| Formula | Space group | measured | Theory | Remark | Average volume per atom [Å³/atom] |
|---|---|---|---|---|---|
| Ge | R-3m | Ge (Fd-3m): volume 22.63 Å³/atom (diffraction) | HSE06 | doubtful | 19.1 |
| As1 Au2 O8 P1 | #5 | - | LDA | - | 14.0 |
| zirconium cobalt phosphide ZrCo2P2 | #139 | - | PBEsol | - | 12.4 |
| Ge1 Li2 Pb1 Se4 | #121 | - | LDA | - | 22.5 |